corundum-type In2S3 | PBE | shear modulus (Hill average) 22.78 GPa | Young's modulus (Hill average) 61.68 GPa | elastic constant C11 112.6 GPa | elastic constant C12 64.04 GPa | elastic constant C13 45.38 GPa
CaHfAg2Sn4 [P4/mmm] | PET-OMat-S (machine-learned potential) | shear modulus (Hill average) 19.94 GPa | Young's modulus (Hill average) 53.57 GPa | elastic constant C11 80.23 GPa | elastic constant C12 55.62 GPa | elastic constant C13 39.84 GPa | elastic constant C33 83.26 GPa
Hg2Zn5S6Te [R3m] | Stillinger-Weber (force field) | shear modulus (Hill average) 32.17 GPa | Young's modulus (Hill average) 86.81 GPa | elastic constant C11 159.3 GPa | elastic constant C12 79.94 GPa | elastic constant C13 66.06 GPa | elastic constant C33 129.2 GPa
HgBe7S6Te2 [P3m1] | SevenNet-0 (machine-learned potential) | shear modulus (Hill average) 27.31 GPa | Young's modulus (Hill average) 71.70 GPa | elastic constant C11 92.53 GPa | elastic constant C12 45.64 GPa | elastic constant C13 41.61 GPa | elastic constant C33 138.6 GPa
Na5YSe2S2 [P21] | PET-OMat-S (machine-learned potential) | shear modulus (Hill average) 8.87 GPa | Young's modulus (Hill average) 23.41 GPa
HfZr3S8 [R-3m] | MACE-MPA-0 (machine-learned potential) | shear modulus (Hill average) 58.42 GPa | Young's modulus (Hill average) 142.2 GPa | elastic constant C11 270.5 GPa | elastic constant C12 48.71 GPa | elastic constant C13 7.78 GPa | elastic constant C33 138.3 GPa
wurtzite InSb | MACE-MPA-0 (machine-learned potential) | shear modulus (Hill average) 17.86 GPa | Young's modulus (Hill average) 46.58 GPa | elastic constant C11 63.94 GPa | elastic constant C12 32.98 GPa | elastic constant C13 21.78 GPa | elastic constant C33 75.08 GPa [experimental value: InSb (F-43m): shear modulus 22.1 GPa (isotropic average of measured elastic constants); InSb (zincblende, F-43m): Young's modulus 61.9 GPa (isotropic polycrystal average)]
TiNbH4 [R-3m] | PET-OMat-S (machine-learned potential) | shear modulus (Hill average) 38.29 GPa | Young's modulus (Hill average) 106.3 GPa | elastic constant C11 224.6 GPa | elastic constant C12 121.7 GPa | elastic constant C13 128.6 GPa | elastic constant C33 209.9 GPa
VN [Fm-3m], at 9 GPa | PET-OMAD-S (machine-learned potential) | shear modulus (Hill average) 158.1 GPa | Young's modulus (Hill average) 411.7 GPa | elastic constant C11 697.3 GPa | elastic constant C12 170.1 GPa | elastic constant C44 110.9 GPa | Poisson's ratio (Hill average) 0.302 [experimental value: VN (Fm-3m): C11 533 GPa (film, line-focus acoustic microscopy), C12 135 GPa (film, line-focus acoustic microscopy), C44 133 GPa (film, line-focus acoustic microscopy), Poisson's ratio 0.256 (film, VRH average of measured elastic constants); VN (Fm-3m) at ambient pressure: shear modulus 159 GPa (isotropic average); VN (NaCl type, Fm-3m) at ambient pressure: Young's modulus 357 GPa]
GeSiS4 [I-4] | MACE-MPA-0 (machine-learned potential) | shear modulus (Hill average) 15.55 GPa | Young's modulus (Hill average) 38.06 GPa | elastic constant C11 44.15 GPa | elastic constant C12 -0.38 GPa | elastic constant C13 20.87 GPa | elastic constant C33 46.03 GPa
luzonite AlGa3As4 [P-43m] | RPBE | shear modulus (Hill average) 39.26 GPa | Young's modulus (Hill average) 96.00 GPa | elastic constant C11 95.13 GPa | elastic constant C12 38.94 GPa | elastic constant C44 49.13 GPa
Y2Au2MgSn [P3m1] | PET-OMat-S (machine-learned potential) | shear modulus (Hill average) 21.82 GPa | Young's modulus (Hill average) 58.81 GPa | elastic constant C11 101.5 GPa | elastic constant C12 77.35 GPa | elastic constant C13 43.76 GPa | elastic constant C33 72.27 GPa